Computed values

Sn5SbAs6 (Cm), on the lattice of Bi5SbAs6 by rev-vdW-DF2 => density of states within about 0.4 eV of the Fermi level 0.447 states/eV per atom
TaWReAsP₂ (Cm) by DFT-LDA => density of states within about 0.4 eV of the Fermi level 0.499 states/eV per atom
HfWN2 (P3m1) by DFT (PBE) => density of states within about 0.4 eV of the Fermi level 0.327 states/eV per atom
Ti₄TaW₃C₄ (Cm), +3% biaxial strain parallel to (001), zero out-of-plane strain by DFT (PBEsol) => density of states within about 0.4 eV of the Fermi level 0.707 states/eV per atom, energy relative to the unstrained cell 33.21 meV/atom, mean in-plane stress, positive in tension 13.17 GPa
Hf₃Zr₂TiN₆ (Cm), uniaxially strained by -0.5% along [100] by DFT (PBE) => density of states within about 0.4 eV of the Fermi level 0.351 states/eV per atom, energy relative to the unstrained cell 0.460 meV/atom, uniaxial stress, positive in tension -2.285 GPa
Hf₃CN₂ (P2/m), (100) in-plane biaxial strain of +3% by DFT (PBEsol) => density of states within about 0.4 eV of the Fermi level 0.267 states/eV per atom, energy relative to the unstrained cell 35.81 meV/atom, mean in-plane stress, positive in tension 15.66 GPa
LaFeO₃ (Pnma), (010) in-plane biaxial strain of +1.5% by DFT (PBEsol) => density of states within about 0.4 eV of the Fermi level 0.544 states/eV per atom, spin polarisation near the Fermi level -60.38 %, largest spin moment on one atom 2.604 μB, mean in-plane stress, positive in tension 4.454 GPa; vs experimental value: unstrained LaFeO3 (orthorhombic perovskite, Pnma): ordered moment 4.6 μB (for Fe)
W2NCl8 (P-1), +2% biaxial strain in the (001) plane, other dimensions held by DFT (PBE) (remark: doubtful) => density of states within about 0.4 eV of the Fermi level 0.416 states/eV per atom
L12 Pt₃Mn, ferromagnetically ordered by DFT (PBEsol) => density of states within about 0.4 eV of the Fermi level 0.798 states/eV per atom, spin polarisation near the Fermi level 35.24 %, largest spin moment on one atom 3.705 μB; vs experimental value: Pt3Mn (Pm-3m): ordered moment 3.6 μB (for Mn)
RuCo2Ni2Si10 (I4mm) by DFT (PBE) => density of states within about 0.4 eV of the Fermi level 0.290 states/eV per atom
HfTaNbC3 (P3m1) by DFT (PBE) => density of states within about 0.4 eV of the Fermi level 0.287 states/eV per atom
Ge₅Si₆C₅ (Cm) by DFT-LDA => density of states within about 0.4 eV of the Fermi level 0.128 states/eV per atom
NbW₃S₄Se₄ (Pm) by r2SCAN+D3(BJ) => density of states within about 0.4 eV of the Fermi level 0.231 states/eV per atom
Hf₂ZrNbO₈ (Pmm2), (010) in-plane biaxial strain of +1.2% by DFT-LDA (remark: doubtful) => density of states within about 0.4 eV of the Fermi level 0.251 states/eV per atom
Ta3RuC2 (P63/mmc) by DFT (PBE) => density of states within about 0.4 eV of the Fermi level 0.515 states/eV per atom
Pd₄Au₃Ag₂Sn₃ (P3̄m1) by rev-vdW-DF2 => density of states within about 0.4 eV of the Fermi level 0.407 states/eV per atom